Calculated properties

spodumene (AlLiSi$_2$O$_6$) was studied in PBEsol, where its isotropic shear modulus equals 78.5 GPa, its isotropic Young's modulus equals 198 GPa, its isotropic Poisson's ratio equals 0.261, its elastic constant C11 equals 211 GPa, its elastic constant C12 equals 93.2 GPa and its elastic constant C13 equals 101 GPa. Measurements on it find a shear modulus of 72 GPa (spodumene, single crystal, 298 K, isotropic aggregate value) and a Poisson's ratio of 0.26 (spodumene, isotropic Voigt-Reuss-Hill average from single-crystal elastic constants). Measurements on AlLiSi2O6 (keatite type, P41212) find a Young's modulus of 118 GPa (ceramic). epsilon-FeSi in P2$_1$3, no. 198 was studied in HSEsol, where its isotropic shear modulus equals 136 GPa, its isotropic Young's modulus equals 323 GPa, its isotropic Poisson's ratio equals 0.189, its elastic constant C11 equals 339 GPa, its elastic constant C12 equals 90.5 GPa and its elastic constant C13 equals 90.5 GPa. In experiments on it, the shear modulus is 116.5 GPa (ultrasonic interferometry with synchrotron X-rays), the Young's modulus is 312 GPa (polycrystal, 273 K, flexural resonance), the C11 is 316.7 GPa (single crystal, 300 K) and the C12 is 112.9 GPa (single crystal, 292.8 K, ultrasonic pulse-echo). Within BEEF-vdW, infinite-layer NiLaO$_2$ is found to have an isotropic shear modulus of 58.9 GPa, an isotropic Young's modulus of 155 GPa, an isotropic Poisson's ratio of 0.314, an elastic constant C11 of 269 GPa, an elastic constant C12 of 123 GPa and an elastic constant C13 of 61.7 GPa. Within PBE, Pt is found to have an isotropic shear modulus of 51.4 GPa, an isotropic Young's modulus of 144 GPa, an isotropic Poisson's ratio of 0.403, an elastic constant C11 of 306 GPa, an elastic constant C12 of 220 GPa and an elastic constant C13 of 220 GPa. Experimentally, it has a shear modulus of 64 GPa (approximate, sample dependent), a Young's modulus of 172 GPa (in tension), a Poisson's ratio of 0.39, a C11 of 347 GPa (fcc) and a C12 of 254 GPa (fcc). LiNaHSiB$_3$O$_8$ in P2$_1$/c, no. 14 was studied in vdW-DF3-opt2, where its isotropic shear modulus equals 36.8 GPa, its isotropic Young's modulus equals 91.3 GPa, its isotropic Poisson's ratio equals 0.242, its elastic constant C11 equals 124 GPa, its elastic constant C12 equals 31.0 GPa and its elastic constant C13 equals 14.6 GPa. Within AM05, δ-MoN in P63mc is found to have an isotropic shear modulus of 236 GPa, an isotropic Young's modulus of 584 GPa, an isotropic Poisson's ratio of 0.237, an elastic constant C11 of 590 GPa, an elastic constant C12 of 205 GPa and an elastic constant C13 of 246 GPa. In experiments on it, the shear modulus is 190 GPa (ultrasonic sound velocities). Within vdW-DF2, hcp Tm is found to have an isotropic shear modulus of 28.3 GPa, an isotropic Young's modulus of 70.3 GPa, an isotropic Poisson's ratio of 0.243, an elastic constant C11 of 83.4 GPa, an elastic constant C12 of 28.2 GPa and an elastic constant C13 of 24.8 GPa. As measured, it has a shear modulus of 30.4 GPa, a Young's modulus of 73.9 GPa (hcp), a Poisson's ratio of 0.213 (298 K), a C11 of 92.5 GPa (ultrasonic velocities at room temperature) and a C12 of 33.5 GPa (ultrasonic velocities at room temperature). B3 AlP was studied in optB88-vdW, where its isotropic shear modulus equals 48.4 GPa, its isotropic Young's modulus equals 122 GPa, its isotropic Poisson's ratio equals 0.257, its elastic constant C11 equals 127 GPa, its elastic constant C12 equals 61.7 GPa and its elastic constant C13 equals 61.7 GPa. Within PBEsol, KCl is found to have an isotropic shear modulus of 10.0 GPa, an isotropic Young's modulus of 25.5 GPa, an isotropic Poisson's ratio of 0.271, an elastic constant C11 of 43.3 GPa, an elastic constant C12 of 6.1 GPa and an elastic constant C13 of 6.1 GPa. In experiments on it, the shear modulus is 9.47 GPa (rock salt, single crystal, 297 K, Hill average of single-crystal elastic constants, resonance), the Young's modulus is 24 GPa (single crystal, 298 K, forged), the Poisson's ratio is 0.29 (rocksalt), the C11 is 40.5 GPa (298 K, isothermal) and the C12 is 6.9 GPa (295 K). Within RPBE, spinel Ga$_2$ZnO$_4$ in Fd$\bar{3}$m, no. 227 is found to have an isotropic shear modulus of 73.8 GPa, an isotropic Young's modulus of 191 GPa, an isotropic Poisson's ratio of 0.295, an elastic constant C11 of 216 GPa, an elastic constant C12 of 125 GPa and an elastic constant C13 of 125 GPa. When it is measured, the Young's modulus is 227 GPa (polycrystal). PbFeO$_4$B in Pnma, no. 62 was studied in r²SCAN+D3, where its isotropic shear modulus equals 36.3 GPa, its isotropic Young's modulus equals 93.4 GPa, its isotropic Poisson's ratio equals 0.286, its elastic constant C11 equals 66.9 GPa, its elastic constant C12 equals 40.2 GPa and its elastic constant C13 equals 76.0 GPa. Re$_2$C in P6$_3$/mmc, no. 194 was studied in r²SCANh, where its isotropic shear modulus equals 297 GPa, its isotropic Young's modulus equals 729 GPa, its isotropic Poisson's ratio equals 0.225, its elastic constant C11 equals 800 GPa, its elastic constant C12 equals 240 GPa and its elastic constant C13 equals 217 GPa. scheelite ZrGeO$_4$ was studied in PBE+D3, where its isotropic shear modulus equals 87.8 GPa, its isotropic Young's modulus equals 231 GPa, its isotropic Poisson's ratio equals 0.318, its elastic constant C11 equals 393 GPa, its elastic constant C12 equals 166 GPa and its elastic constant C13 equals 128 GPa. Within r²SCAN+rVV10, AlB2-type MgB$_2$ is found to have an isotropic shear modulus of 129 GPa, an isotropic Young's modulus of 302 GPa, an isotropic Poisson's ratio of 0.173, an elastic constant C11 of 450 GPa, an elastic constant C12 of 52.9 GPa and an elastic constant C13 of 34.4 GPa. When MgB2 (P6/mmm) is measured, the shear modulus is 115.3 GPa (ceramic, resonant ultrasound spectroscopy), the Young's modulus is 272.5 GPa (ceramic, resonant ultrasound spectroscopy) and the Poisson's ratio is 0.181 (ceramic, resonant ultrasound spectroscopy). α-SnSe was studied in RPBE, where its isotropic shear modulus equals 7.45 GPa, its isotropic Young's modulus equals 17.5 GPa, its isotropic Poisson's ratio equals 0.173, its elastic constant C11 equals 7.4 GPa, its elastic constant C12 equals -0.4 GPa and its elastic constant C13 equals 2.4 GPa. Experimentally, SnSe (Pnma) has a shear modulus of 16 GPa (α), a Young's modulus of 26.4 GPa (ultrasonic pulse echo) and a Poisson's ratio of 0.37 (ultrasonic pulse echo). Within r²SCAN+rVV10, CrPbO$_4$ in P2$_1$/c, no. 14 is found to have an isotropic shear modulus of 23.8 GPa, an isotropic Young's modulus of 62.9 GPa, an isotropic Poisson's ratio of 0.318, an elastic constant C11 of 127 GPa, an elastic constant C12 of 28.3 GPa and an elastic constant C13 of 36.8 GPa.